First-principles data

## KGdF4 (space group Pnma)
PBE+U results
lattice constant a: 6.218 Å
lattice constant b: 3.697 Å
lattice constant c: 15.69 Å

## VMoTe4 (space group P-6m2)
rev-vdW-DF2 results
density of states within about 0.2 eV of the Fermi level: 0.301 states/eV per atom
spin polarisation near the Fermi level: -24.98 %
largest spin moment on one atom: 0.858 μB

## Si8Ge7C (space group F-43m), +1% biaxial strain in the (001) plane
DFT (PBEsol) results
density: 3.862 g/cm³
mean distance to the nearest neighbour: 2.270 Å
shortest distance from Ge to its first shell of neighbours: 2.355 Å
longest distance from Ge to its first shell of neighbours: 2.453 Å
strain normal to the (001) plane: -0.855 %

## ordered TiCl1.5I1.5 (space group Amm2, #38)
r2SCAN meta-GGA results
net magnetic moment: 0.02 μB/atom

## ordered Ga0.75Al0.25N (space group P-43m, #215), +1% uniaxial strain along [111]
PBE+SOC results
calculated smallest direct gap: 2.151 eV
measured: Ga0.75Al0.25N (alloy, P63mc): band gap 3.95 eV (film, 106 nm, 300 K, spectroscopic ellipsometry)

## BeGeP2 (space group R3m, #160), on the lattice of BeGeAs2
DFT (PBE) results
density of states within about 0.2 eV of the Fermi level: 0.031 states/eV per atom

## ordered Sc0.5Ga0.5BN2 (space group P-42m, #111), +1.6% uniaxial strain along [110], other dimensions held
DFT (PBEsol) results
mean distance to the nearest neighbour: 1.735 Å
shortest distance from N to its first shell of neighbours: 1.644 Å
longest distance from N to its first shell of neighbours: 1.668 Å

## Cu6PbSb (space group P4/mmm, #123)
MACE-MPA-0 (machine-learned potential) results
formation energy: 0.17 eV/atom

## Mn2CoPdSb2 (space group R3m, #160)
PET-OMat-S (machine-learned potential) results
elastic constant C44: 41.34 GPa

## ZrPbPBr, nanosheet
DFT (PBEsol) results
lattice constant a: 3.562 Å
lattice constant b: 6.066 Å
mean distance to the nearest neighbour: 2.653 Å
height between the outermost atoms: 7.455 Å

## sulvanite-type Cu3TaSe4 (space group P-43m), +2.4% uniaxial strain along [111], other dimensions held
r2SCAN meta-GGA results
static dielectric constant: 6.7

## ReMn2Cu3Al6 (space group C2/m, #12)
DFT (PBE) results
net magnetic moment: 0.42 μB/atom

## PbBi2TiO6 (space group R3, #146), -1% biaxial strain in the (0001) plane
DFT (PBEsol) results
remark: without LO-TO splitting
highest zone-center phonon frequency: 612 cm-1

## cubic CsPbF3 (space group Pm-3m, #221), +0.75% biaxial strain in the (001) plane
HSE06@PBE results
calculated band gap: 4.01 eV

## Pb2TiSnO6 (space group Pmm2, #25), at 4 GPa
SCAN results
calculated band gap: 2.89 eV

## ordered Ga0.4Al0.6P0.6As0.4 (space group R3m, #160), +1.5% biaxial strain in the (0001) plane
PET-OMat-S (machine-learned potential) results
volume: 22.5 Å³/atom

## Fe6CoNi (space group P4/mmm)
DFT (PBE) results
formation energy: -0.01 eV/atom

## Ca2FeMoO6 (space group P21/c)
PBE+U results
lattice constant a: 5.479 Å
lattice constant b: 5.715 Å
lattice constant c: 9.405 Å
β of the conventional cell: 124.9 °
measured: b = 5.522 Å (295 K, powder diffraction, on the paper's own axes)

## InGaSe2 (space group P-3m1)
PET-OMat-S+D3(BJ) (machine-learned potential) results
formation energy: -0.50 eV/atom

## HfVN2 (space group Pmmn), Pmm2 order with 50% unlike pairs
DFT (PBE) results
density: 10.47 g/cm³
mean distance to the nearest neighbour: 2.146 Å

## ordered NbMoGe0.5Si3.5 (space group P4mm, #99)
LAK results
volume: 14.5 Å³/atom

## Ga4N3Cl3, nanosheet, +2% uniaxial strain along a shortest lattice vector
DFT-LDA results
remark: doubtful
ionization energy: 6.84 eV

## zinc-blende InP (space group F-43m, #216), +2.4% biaxial strain in the (001) plane
GFN1-xTB (tight binding) results
lowest optical phonon at the zone centre (negative if imaginary): 319.9 cm⁻¹

## MgSiSb2 (space group P4/mmm, #123)
DFT (PBEsol) results
remark: doubtful
mean Fermi velocity: 8.591 10⁵ m/s

## LuTaO4 (space group P-4m2, #115)
DFT (PBEsol) results
remark: doubtful
lattice constant c: 5.226 Å

## ordered In0.125Ga0.75Al0.125N (space group Pm, #6), -0.5% biaxial strain in the (010) plane
PET-OMat-S (machine-learned potential) results
volume: 12.0 Å³/atom

## Mg2LaTaO6 (space group P4/mmm, #123)
DFT (PBEsol) results
volume: 15.2 Å³/atom

## HfGe4SiN8 (space group R3m, #160), +1.6% biaxial strain in the (10-10) plane, other dimensions held
SCAN results
calculated band gap: 1.88 eV

## Hf3CN2 (space group C2/m)
AM05 results
density of states within about 0.4 eV of the Fermi level: 0.258 states/eV per atom

## TaVO5 (space group Pm), at 3 GPa
DFT (PBEsol) results
remark: doubtful
mean electron effective mass: 1.18 m_e

## CoNi2Si6 (space group P-3m1, #164), +1% biaxial strain in the (0001) plane
DFT (PBEsol) results
calculated band gap: 0.00 eV

## Ga7Sb2As5 (space group R3m)
SevenNet-l3i5 (machine-learned potential) results
formation energy: -0.27 eV/atom